First-principles data

| formula | space group | case | method | remark | work function [eV] | expt. |
|---|---|---|---|---|---|---|
| N₂NbV | P6̄m2 | (112̄0) surface, d_slab = 5.7 Å | DFT-PBEsol | - | 3.9 | - |
| MnW | Cmm2 | (0 1 0) surface, d_slab = 6.4 Å | DFT-PBEsol | - | 4.9 | - |
| CTaV | P3m1 | (112̄0) surface, d_slab = 6.1 Å | DFT-PBEsol | - | 3.7 | - |
| CaMnSi | P4/nmm | (1 0 0) surface, d_slab = 9.8 Å | RPBE | - | 2.7 | - |
| AlNi | - | (110)-cut slab, roughly 14 Å in thickness, outermost Al sites occupied by Fe | DFT (LDA) | - | 4.7 | - |
| ThCoSi3 | I4mm | (100) surface, 12.4 Å film | optB86b-vdW | - | 4.1 | - |
| HfZrPdPtSi2 | Pmc21 | (010) surface, 7.5 Å film | DFT-PBEsol | - | 3.8 | - |
| rock-salt ZrN | Fm-3m | (001) surface, 6.8 Å film | DFT (LDA) | - | 2.6 | ZrN (Fm-3m): work function 3.9 eV |
| AlCu | - | (101̄0)-cut slab, approx. thickness: 7 Å, orientation: {211} (parent cubic basis), substitution: Ru for outermost Cu | DFT-PBE | - | 4.2 | - |
| AsPS₆V₂ | Cm | 2D sheet, 1 layer thick | DFT (LDA) | doubtful | 5.1 | - |
| ordered PtGe₀.₅Si₀.₅ | Pmma | (1 0 0) surface, d_slab = 7.4 Å | r²SCAN+rVV10 | doubtful | 5.1 | - |
| S₂Ta | R3̄m | 2D sheet, 3-layer-thick film | PBE+D3(BJ) | - | 5.1 | S2Ta (P63/mmc): work function 5.6 eV |
| Ir₃Rh | C2/m | (0 1 0) surface, d_slab = 8.1 Å | DFT (LDA) | - | 4.7 | - |
| Sb₂SnTe₄ | - | Ga substitutional on Sn (Ga_Sn) in a sheet, substitution level 1/4 | RPBE | - | 4.7 | - |
| MoNaO₂ | R3̄m | (112̄0) surface, d_slab = 7.1 Å | DFT (r2SCAN) | - | 2.4 | - |
| NiZnAl2 | P21/m | (100) surface, 12.4 Å film | BLYP | - | 3.4 | - |